Calculated properties

At the LDA level, the neutral O vacancy (V_O) (next to 2 Ga and 2 Mg) in magnesium gallium aluminum oxide (Mg2Ga3AlO8) (C2/m) (28-atom cell, μ_i = μ_i(pure element)) (remark: doubtful: it includes the strain energy of another functional's geometry) shows an E_f of 5.43 eV. According to HSE06, S at the F position (S_F) (6-fold site) in layered perovskite dipotassium tetrafluorozincate (sublattice concentration 1/20) has a substitution energy of 5.75 eV. According to LDA, barium iridium nickel arsenide (BaIrNiAs2) (I-4m2) has a density of electronic states g(E) within roughly 0.4 eV on either side of the Fermi level of 0.829 states/eV per atom. At the HSE12 level, D019 Ti3Sn shows a density of electronic states g(E) within roughly 0.4 eV on either side of the Fermi level of 0.680 states/eV per atom. At the r2SCAN+D3(BJ) level, strontium dioxide (Cmcm) shows a ΔH_f of -2.08 eV/atom. When SrO2 (I4/mmm) is measured, the formation enthalpy is -153.6 kcal/mol (298 K). According to rVV10, a two-dimensional (2D) nanosheet of oxovanadium(V) phosphate (P4/nmm) (number of layers: 1) has an energy of cleavage of 0.39 J m-2. According to r2SCAN, Co at the Mn position (Co_Mn) in θ-manganese mononitride (sublattice concentration 1/16) has a length of lattice vector a of 2.964 Å, a c of 4.141 Å, a mean distance between the dopant and its 6 nearest neighbours of 2.109 Å and a volumetric strain based on volume per atom of -1.127 %. At the HSE06 level, the (110) surface of Ti-Ru-Ni-Al compound Ti2RuNi2Al5 (P4/mmm) (thickness t = 4.1 Å) shows a total magnetic moment per atom of 0.21 μ_B/atom. At the sX-LDA level, rubidium niobium chloride (RbNbCl6) (R-3) (remark: doubtful) shows an average electron effective mass of 1.82 mₑ. According to vdW-DF2, the neutral N vacancy (V_N) (site 5 of 5) in Ga8 N7 P1 (Cm) (32-atom cell, μ_i = μ_i(pure element)) (remark: doubtful: it includes the strain energy of another functional's geometry) has an E_f of 2.65 eV. At the r2SCAN+rVV10 level, Fe at the Zn position (Fe_Zn) (site 2 of 3) in Hg1 Se2 Te2 Zn3 (R3m) (sublattice concentration 1/12) (remark: doubtful: the run may have ended in a false, metastable or unconverged electronic or spin state) shows a total spin moment m_s of the cell of 3.993 μ_B. At the SevenNet-l3i5 (machine-learned potential) level, lithium barium thorium sulfide (Li2Ba2ThS5) (C2/m) shows an atomic volume of 25.6 Å³ per atom. At the HSE06 level, B1 Cr1 O4 (I-4) shows an atomic volume of 12.6 Å³ per atom. According to PET-MAD-S 1.6 (machine-learned potential), wurtzite BP (P63mc) has a ΔH_f of -0.47 eV/atom. Experiment gives BP (F-43m) a formation enthalpy of -115.5 kJ/mol (298 K, fluorine combustion calorimetry). At the LDA level, the neutral Mo vacancy (V_Mo) (site 1 of 4) in Mo4 S3 Se3 Te2 (Cm) (24-atom cell, μ_i = μ_i(pure element)) (remark: doubtful: it includes the strain energy of another functional's geometry) shows an E_f of 5.57 eV. At the HSE06 level, the neutral Al vacancy (V_Al) (site 1 of 3) in indium aluminum phosphide (InAl3P4) (R3m) (32-atom supercell) (remark: doubtful) shows a total spin moment m_s of the cell of 0.500 μ_B and a largest atomic spin magnetic moment of 0.131 μ_B. At the LDA level, C at the O position (C_O) in scandium aluminum oxide (Sc6Al2O) (Fm-3m) (sublattice concentration 1/4) shows a density of electronic states g(E) within roughly 0.4 eV on either side of the Fermi level of 0.930 states/eV per atom. At the r2SCAN level, the (10-10) surface of Th-Pt-In compound ThPtIn (P-62m) (thickness t = 6.5 Å) shows an avg. NN distance r_NN of 2.862 Å, a height difference between the highest and lowest nuclei in the film of 5.046 Å and a shortest interatomic contact of 2.731 Å. At the BEEF-vdW level, the Co-Rh-Ni-Cu compound Co3RhNi4Cu6 (Pm) (remark: doubtful: it includes the strain energy of another functional's geometry) shows a mixing energy relative to Co2Ni2Cu3 and Rh2Ni2Cu3 in the R-3m structure of 1.959 meV atom⁻¹. According to r2SCAN, Ga7As5Sb2 (R3m) has a length of lattice vector a of 4.105 Å and a c of 70.41 Å. According to HSEsol, the (10-10) surface of V-W compound V2W (P-3m1) (thickness t = 14.7 Å) has a density of electronic states g(E) within roughly 0.2 eV on either side of the Fermi level of 0.877 states/eV per atom. According to r2SCAN, the Mn-Co-Ga compound Mn3Co4Ga (I4/mmm) has a total magnetic moment per atom of 1.52 μ_B/atom. At the r2SCAN+SOC level, HfTaB4 (P6/mmm) shows an atomic volume of 9.5 Å³ per atom. According to r2SCAN, Si substituting for Ga (site 6 of 7) in Ga7AlP2As6 (R3m) (1 in 21) (remark: doubtful) has a substitution energy of 1.79 eV.